Calculated properties

Within DFT (PBEsol), orthorhombic Ni₂CoTa (Amm2) is found to have a density of states within about 0.2 eV of the Fermi level of 0.399 states/eV per atom.

monoclinic InLaCa₂S₄ (P2/m) (-2.4% equibiaxial strain in (001)) was studied in DFT (PBEsol), where its energy relative to the unstrained cell equals 6.793 meV/atom and its mean in-plane stress, positive in tension equals -1.828 GPa.

Within PBEsol+DMFT, trigonal NbWSi₄C₆ (P3m1) is found to have a largest lasting moment of a d shell in the paramagnet of 0.156 μB, a largest instantaneous moment of a d shell of 1.629 μB and a mass enhancement of the quasiparticles of 1.045.

tetragonal Ni₂Pt₂GeSi (P4mm) was studied in DFT (PBEsol), where its bulk modulus equals 221 GPa.

Within r2SCAN+D3(BJ), trigonal Ge₄SSe₆Te (P3m1) is found to have a volume of 23.0 Å³ per atom.

monoclinic SnPdCa (P2₁/c) was studied in hybrid DFT (HSE06), where its formation energy equals -0.84 eV per atom.

Within DFT (r2SCAN), rutile TaO₂ (P4₂/mnm) (uniaxial strain ∥ [100]: +0.75%) is found to have a volume of 11.8 Å³ per atom. Measurements on unstrained TaO2 (I41/a) find a volume of 11.31 Å³/atom (diffraction).

Within hybrid DFT (HSE06), cubic TaAlPb₂O₆ (Fm3̄m) is found to have a calculated smallest direct gap of 3.779 eV, a hole mass (harmonic mean over directions) of 0.435 m_e and a median energy of the optical transitions of 7.760 eV.

Within SCAN, cubic VTlAgF₆ (F4̄3m) (remark: doubtful: it includes the strain energy of another functional's geometry) is found to have a formation energy of -2.42 eV per atom.

Ir4Hg3Si (I4/mmm) was studied in DFT (PBEsol), where its density of states within about 0.2 eV of the Fermi level equals 0.657 states/eV per atom, its shear modulus (Hill average) equals 38.06 GPa, its Young's modulus (Hill average) equals 107.7 GPa, its elastic constant C11 equals 239.2 GPa, its elastic constant C12 equals 193.6 GPa and its elastic constant C13 equals 197.1 GPa.

tetragonal Ag₂Rh₅Mn (I4/mmm) (same cell size and shape as MnRh₅Cu₂) was studied in DFT (PBEsol), where its density of states within about 0.2 eV of the Fermi level equals 0.853 states/eV per atom, its spin polarisation near the Fermi level equals 18.75 % and its largest spin moment on one atom equals 1.995 μB.

Within HSE06+D3(BJ), trigonal BSe (P3̄m1) is found to have an onset of strong absorption (10 per μm) of 4.220 eV, a reflectance at 589 nm of 20.58 %, a refractive index at 589 nm of 2.660, an extinction coefficient at 589 nm of 0.000, a refractive index at 193 nm of 4.036 and an extinction coefficient at 193 nm of 1.631.

trigonal Sn₄NiAuPd₂ (P3̄m1) was studied in DFT (PBEsol), where its volume equals 19.6 Å³ per atom.

Within DFT (r2SCAN), orthorhombic Al₄CaBaSe₄Te₄ (C222) (uniaxial strain ∥ [010]: +0.75%) is found to have a volume of 31.2 Å³ per atom.

Within BEEF-vdW, tetragonal Cu₄MnS₅ (I4̄) is found to have a net magnetic moment of 0.11 μB per atom.

Within PET-OMat-S (machine-learned potential), FeNi2Te4 (C2/m) (-0.5% biaxial strain in the (100) plane) is found to have a volume of 20.0 Å³ per atom.

hexagonal Ga₃Ir₂RuSc₃ (P6̄2m) was studied in PBEsol+DMFT, where its largest lasting moment of a d shell in the paramagnet equals 0.074 μB, its largest instantaneous moment of a d shell equals 1.461 μB and its mass enhancement of the quasiparticles equals 1.022.

Within rev-vdW-DF2, monoclinic HfCl₄ (P2/c) (+2% equibiaxial strain in (001)) is found to have a mean electron effective mass of 2.62 electron masses.

Within AM05+U, Au2Ni2TeO6 (C2/m) (remark: not the ground state) is found to have a net magnetic moment of 0.36 μB per atom.

monoclinic HfPbK₂Se₄ (P2/m) was studied in SCAN+rVV10 (remark: doubtful), where its mean electron effective mass equals 0.56 electron masses.

monoclinic NiPdHf₂Si₄ (Pm) was studied in SCAN+rVV10, where its density of states within about 0.2 eV of the Fermi level equals 0.479 states/eV per atom.

TiCo4Pt3 (I4/mmm) (at 9 GPa) was studied in DFT (PBEsol) (remark: doubtful: two programs disagree under PBEsol), where its density of states within about 0.2 eV of the Fermi level equals 0.958 states/eV per atom and its largest spin moment on one atom equals 1.208 μB.

Within LAK, Mn2NiZn3 (P4/mmm) is found to have a net magnetic moment of 1.24 μB per atom.

Within DFT (r2SCAN), tetragonal ZnNaK₂F₆ (I4/m) (remark: doubtful) is found to have a volume of 14.1 Å³ per atom.